Compound & Space group & System & Method & Remark & Theoretical band-gap energy [eV] & experiment \\
\hline
FeAs2 & Pnnm & P = 20 GPa & GW (G0W0@PBEsol) & - & 0.53 & FeAs2 (marcasite/loellingite type, Pnnm) at ambient pressure: band gap 0.2 eV (300 to 550 K, thermal gap, from slope Eg/2kT, resistivity vs temperature) \\
TiCd & P4/nmm & +1% equibiaxial strain in (001) & DFT (r2SCAN) & - & 0.00 & - \\
wurtzite BeO & P63mc & -1% biaxial strain in the (0001) plane & HSE06@PBE & - & 9.69 & unstrained BeO (P63mc): band gap 10.6 eV \\
Ru3Ir & Pm-3m & - & DFT (PBE) & - & 0.00 & - \\
rock-salt CsF & Fm-3m & - & HSE06@PBE & - & 7.39 & band gap 9.8 eV (single crystal, direct) \\
HgBe2P2 & P-3m1 & - & HSEsol & - & 0.00 & - \\
ordered Sc0.5Al0.5N & P4/nmm & - & optB86b-vdW & - & 0.22 & - \\
zincblende InSb & F-43m & - & LAK & - & 0.38 & band gap 0.18 eV (sphalerite, at Γ) \\
BNO4 & I-4 & - & r²SCAN+D4 & - & 7.22 & - \\
AlB2-type MgB2 & P6/mmm & uniaxially strained by -0.5% along [11-20] & DFT (PBE) & - & 0.00 & unstrained MgB2 (P6/mmm): band gap 0 eV (a metal, no gap) \\
AlRhCu6 & P-6m2 & - & LDA (VWN) & - & 0.00 & - \\
brucite (MgH2O2) & - & uniaxially strained by -1% along [11-20] & hybrid DFT (HSE06) & - & 6.42 & - \\
BaAgSb & P63/mmc & on the lattice of BaAgBi & DFT (PBEsol) & doubtful: the gap is so narrow that the bands may be crossed or inverted & 0.06 & - \\
ScAl2N3 & P3m1 & keeping the GaAl2N3 lattice & GW (G0W0@PBE) & - & 4.00 & - \\
Rb2Te & Fm-3m & keeping the Rb2Se lattice & hybrid DFT (HSE06) & - & 2.99 & unstrained Rb2Te (phase not stated): band gap 3.3 eV \\
hcp Re & P63/mmc & -2.4% equibiaxial strain in (0001) & revPBE & - & 0.00 & unstrained Re (P63/mmc): band gap 0 eV (a metal, no gap) \\
half-Heusler ScPtSb & F-43m & - & GW (G0W0@PBEsol) & - & 0.80 & - \\
wurtzite ZnO & - & +1.6% equibiaxial strain in (0001) & DFT (PBE) & - & 0.83 & unstrained ZnO (P63mc): band gap 3.37 eV (300 K) \\
KLaS2 & R-3m & biaxially strained by +4.5% in the (0001) plane, cell otherwise fixed & HSE06@PBE & - & 3.75 & KLaS2 (R-3m): band gap 3.82 eV (doped, band edge in photoluminescence excitation) \\
rhombohedral LaAlO3 & R-3c & -0.5% equibiaxial strain in (0001) & PBE0@PBE & - & 6.57 & unstrained LaAlO3 (R-3c): band gap 5.6 eV (single crystal, optical measurement) \\
In3NP2 & P3m1 & - & DFT (LDA) & - & 0.00 & - \\
GaAl2P2Sb & P3m1 & uniaxially strained by +2% along [0001] & GW (G0W0@PBE) & - & 0.51 & - \\
B1 NaBr & - & - & r²SCAN+rVV10 & - & 5.01 & band gap 7.5 eV (rock-salt, approximate) \\
Rh2CuAl & P4/mmm & - & DFT (r2SCAN) & - & 0.00 & - \\